DFT results

compound	space group	case	method	remark	result	expt.
Mo₃S₈W	P-6m2, No. 187	biaxially strained by -1.6% in the (0001) plane	optB88-vdW	doubtful: it includes the strain energy of another functional's geometry	energy relative to the unstrained cell 1.594 meV/atom	-
GeSb₂Se₂Te₂	-	nanosheet	rev-vdW-DF2	-	formation energy -0.1 eV per atom	-
Bi3SbTe6	Pm	-	HSE	-	calculated band gap 0.7 eV	-
Al₁₀CoTa	R-3, No. 148	biaxially strained by -0.8% in the (0001) plane	PET-MAD-S 1.6 (machine-learned potential)	-	energy relative to the unstrained cell 1.136 meV/atom; mean in-plane stress, positive in tension -1.555 GPa	-
β-GaSe	P63/mmc	+1.6% biaxial strain in the (0001) plane, other dimensions held	PBE+D3(BJ)	-	mean distance to the nearest neighbour 2.471 Å; shortest distance from Ga to its first shell of neighbours 2.449 Å; longest distance from Ga to its first shell of neighbours 2.493 Å	-
body-centered cubic titanium	-	3 GPa	EAM (force field)	-	volume 16 Å³ per atom	Ti (Im-3m) at ambient pressure: volume 17.68 Å³/atom (298 K, diffraction)
AlCu₂InO₄	R-3m, No. 166	-	GGA-PBE	doubtful	hole mass (harmonic mean over directions) 2.241 m_e	-
Ge₂PtS₃Se₃	-	nanosheet, in-plane εxx = εyy = +2%	HSE06@PBE	doubtful	electron affinity 4.9 eV	-